First-principles data

| Compound | Space group | System | experimental value | Functional | Remark | Result |
|---|---|---|---|---|---|---|
| As3 Ga1 In2 | I-4m2 | - | - | DFT-PBEsol | - | volume 26 Å³/atom |
| Al2 In3 N5 | Imm2 | - | - | MACE-MPA-0 (machine-learned potential) | - | formation energy -0.5 eV/atom |
| FeNiBi2 | Cmmm | - | - | DFT (LDA) | - | density of electronic states g(E) within roughly 0.4 eV on either side of the Fermi level 0.889 states/eV per atom; near-E_F spin polarization -32.39 %; largest atomic spin magnetic moment 2.383 Bohr magnetons |
| Pb1 Te4 Zn3 | P6_3mc | - | - | DFT-PBEsol | doubtful | orientationally averaged effective hole mass (harmonic average) 0.478 m_e |
| Al2 Lu1 O6 Y1 | P4/mmm | - | - | DFT-PBEsol | - | formation energy -3.3 eV/atom |
| S1 Zn1 | P3m1 | biaxially strained by -2.4% in the (0001) plane | unstrained S1 Zn1 (P63mc): volume 19.81 Å³/atom (diffraction) | DFT-PBE | - | volume 20 Å³/atom |
| Au5 Sr1 | P6/mmm | -0.75% strain applied along the [0001] axis | - | DFT-PBE | - | lowest Γ-point phonon frequency excluding acoustic modes (imaginary reported as negative) 41.07 1/cm |
| Cr1 K2 O3 Rb1 | C2/m | - | - | PBE+U | - | lattice parameter along the a axis 7.329 Å; unit cell dimension b 11.41 Å; lattice parameter c 6.723 Å; interaxial angle β in the conventional cell 99.00 ° |
| Ga3 O6 Sc1 | R3 | - | - | DFT-PBE | doubtful | orientationally averaged effective hole mass (harmonic average) 1.952 m_e |
| Ag1 H4 Li3 | R-3m | - | - | DFT-PBEsol | - | orientationally averaged effective hole mass (harmonic average) 0.176 m_e |
| alpha-CsSnBr3 | - | +2.4% biaxial (111) strain at constant perpendicular cell length | - | DFT-PBEsol | doubtful | E(ε) − E(0) 6.178 meV/atom |
| C2 Si1 Sn1 | P3m1 | -1% strain applied along the [0001] axis | - | DFT-PBEsol | - | volume 13 Å³/atom |
| Ag1 Li1 Nb2 O6 | R3 | - | - | optB88-vdW | doubtful | orientationally averaged effective hole mass (harmonic average) 2.033 m_e |
| B2 NiAl | Pm-3m | biaxially strained by -1% in the (110) plane | - | MS2 | - | density of electronic states g(E) within roughly 0.2 eV on either side of the Fermi level 0.404 states/eV per atom; average electron speed at the Fermi level 7.119 10⁵ m/s; E(ε) − E(0) 2.404 meV/atom; mean in-plane stress (negative in compression) -3.687 GPa |
| Ag3 Cu3 Sn2 | P4mm | - | - | PET-OMAD-S (machine-learned potential) | - | lowest Γ-point phonon frequency excluding acoustic modes (imaginary reported as negative) 42.85 1/cm |
| Ca1 H6 Li2 Sr1 | P4/mmm | - | - | DFT-PBE | - | volume 10 Å³/atom |
| Sc2GaN3 | P-3m1 | +2.4% biaxial strain in the (0001) plane | - | DFT (r2SCAN) | - | calculated lowest direct bandgap 2.457 eV |
| Nb1 S2 | - | 2D sheet | - | DFT-PBEsol | - | work function Φ 6.1 eV |
| Nb1 Te2 | - | 2D sheet | - | PET-OMat-S (machine-learned potential) | - | average in-plane Young's modulus of the sheet 28.96 N/m |
| Ge1 Si2 Sn1 | P3m1 | uniaxial [11-20] strain of +2.25%, laterally clamped | - | DFT (LDA) | - | E(ε) − E(0) 4.959 meV/atom; σ (uniaxial, tension positive) 2.920 GPa |
| Al2 Ni1 Zn1 | P2_1/m | +2% biaxial (010) strain at constant perpendicular cell length | - | DFT-PBE | - | ⟨d_NN⟩ 2.502 Å; smallest first-neighbour distance of nickel 2.448 Å; longest Ni bond length in the first coordination shell 2.924 Å |
| N1 W1 | P6_3mc | biaxially strained by -2.4% in the (0001) plane | - | DFT-PBEsol | - | lowest Γ-point phonon frequency excluding acoustic modes (imaginary reported as negative) 74.99 1/cm |
| CdO | Fm-3m | - | bulk modulus 140 GPa | MACE-MPA-0 (machine-learned potential) | - | bulk modulus K 123 GPa |
| VWC | Pmn21 | +1.6% uniaxial strain along [100] | - | RPBE | - | density of electronic states g(E) within roughly 0.2 eV on either side of the Fermi level 0.535 states/eV per atom |
| B2 Co1 Fe1 Ni2 | Fmm2 | - | - | PET-OMat-S (machine-learned potential) | - | formation energy -0.3 eV/atom |
| P1 Se3 Y4 | Pm-3m | - | - | DFT (LDA) | - | volume 22 Å³/atom |
| Cu1 O4 Sr2 | I4/mmm | +1.5% strain applied along the [001] axis | unstrained Cu1 O4 Sr2 (I4/mmm): a = 3.795, c = 12.507 Å (oxygen content 4-δ) | DFT (LDA) | - | lattice parameter along the a axis 3.779 Å; lattice parameter c 12.25 Å; density 5.748 g/cc; ⟨d_NN⟩ 2.066 Å; smallest first-neighbour distance of copper 1.889 Å; longest Cu bond length in the first coordination shell 1.917 Å |
| Hg1 Se1 Te1 Zn1 | R3m | - | - | DFT-PBE | - | lowest Γ-point phonon frequency excluding acoustic modes (imaginary reported as negative) 24.23 1/cm |
| W2Mo2S7Se | P3m1 | +2% biaxial strain in the (0001) plane, other dimensions held | - | GFN1-xTB (tight binding) | doubtful: it relaxed to a cell whose proportions differ from the given one's by over 8% | orientationally averaged effective hole mass (harmonic average) 0.737 m_e; E(ε) − E(0) 9.018 meV/atom; mean in-plane stress (negative in compression) 3.958 GPa |
| Co1 Ni2 Ru1 | C2/m | - | - | SevenNet-l3i5 (machine-learned potential) | without LO-TO splitting | highest Γ-point phonon frequency 305 1/cm |
| Al3 In1 O6 | R-3 | - | - | DFT-PBE | - | average electron effective mass 0.38 m_e |
| As2 Cd1 Ge1 | Amm2 | - | - | DFT (r2SCAN) | - | density of electronic states g(E) within roughly 0.4 eV on either side of the Fermi level 0.260 states/eV per atom |